Simulation summary

Mg on the Ni site in γ′-Ni₃Al (1 of 24 replaced) was studied in PBEsol, where its a-axis length equals 3.540 Å, its ⟨d⟩ from the doped site to its 12 NNs equals 2.558 Å and its change in cell volume per atom equals 1.736 %.

Within r2SCAN, Hf on the Sc site in scandium rhodium germanide ScRhGe in Pnma (1 of 8 replaced) is found to have an a-axis length of 6.530 Å, a unit cell dimension b of 4.099 Å, a lattice parameter c of 7.435 Å, a ⟨d⟩ from the doped site to its 16 NNs of 3.102 Å and a change in cell volume per atom of -0.311 %.

Zn substituting for Cu in SrYCuSe3 in Cmcm (1 in 6) was studied in r2SCAN, where its a-axis length equals 4.080 Å, its unit cell dimension b equals 13.60 Å, its lattice parameter c equals 10.66 Å, its ⟨d⟩ from the doped site to its 4 NNs equals 2.454 Å and its change in cell volume per atom equals 0.540 %.

As measured, Yb2Si2O7 (C2/m) has a = 6.796, b = 8.873, c = 4.708 Å (298 K, powder X-ray diffraction, on the paper's own axes). Yb₂Si₂O₇ in C2/m was studied in r2SCAN, where its a-axis length equals 6.788 Å, its unit cell dimension b equals 8.877 Å, its lattice parameter c equals 4.752 Å and its lattice parameter β (conventional cell) equals 102.1 °.

Within r2SCAN, Zr on the Sr site in strontium zinc silicide SrZn₄Si₃ in P4/mmm (1 of 4 replaced) is found to have an a-axis length of 4.291 Å, a lattice parameter c of 7.657 Å, a ⟨d⟩ from the doped site to its 16 NNs of 3.210 Å and a change in cell volume per atom of -2.502 %.

Ta on the Nb site in cubic BaNbO₃ (1 of 8 replaced) was studied in r2SCAN, where its a-axis length equals 4.100 Å, its ⟨d⟩ from the doped site to its 6 NNs equals 2.018 Å and its change in cell volume per atom equals 0.012 %.

Experiment gives KAuI4 (P21/c) a = 9.686, b = 7.045, c = 13.932 Å (diffraction, on the paper's own axes). the potassium gold iodide KAuI₄ in P2₁/c was studied in HSE06, where its a-axis length equals 10.24 Å, its unit cell dimension b equals 7.190 Å, its lattice parameter c equals 14.31 Å, its mass per unit volume equals 4.791 g cm⁻³, its average nearest-neighbour interatomic distance equals 2.805 Å and its lattice parameter β (conventional cell) equals 102.0 °.

A thin (110)-oriented layer of TiNbVIr intermetallic (thickness: approx. 13 Å) was studied in PBEsol, where its a-axis length equals 4.357 Å, its unit cell dimension b equals 6.161 Å, its average nearest-neighbour interatomic distance equals 2.590 Å and its z_max − z_min of the atomic positions equals 11.12 Å.

Si on the Ge site in Mg₂AgGeTe₄ in I4̄2m (1 of 5 replaced) was studied in r2SCAN, where its a-axis length equals 6.504 Å, its lattice parameter c equals 12.57 Å, its ⟨d⟩ from the doped site to its 4 NNs equals 2.557 Å and its change in cell volume per atom equals -0.264 %.

Within r2SCAN, Cd on the Sc site in B2 ScAu (1 of 16 replaced) is found to have an a-axis length of 3.382 Å, a ⟨d⟩ from the doped site to its 8 NNs of 3.060 Å and a change in cell volume per atom of -0.205 %.

Within r2SCAN, SrLaGa₂ intermetallic in P1̄ is found to have an a-axis length of 4.365 Å, a unit cell dimension b of 6.353 Å and a lattice parameter c of 9.098 Å.

Within r2SCAN, Cr on the Ni site in L12 MnNi₃ in Pm3̄m (1 of 24 replaced) is found to have an a-axis length of 3.559 Å, a ⟨d⟩ from the doped site to its 12 NNs of 2.541 Å and a change in cell volume per atom of 0.934 %.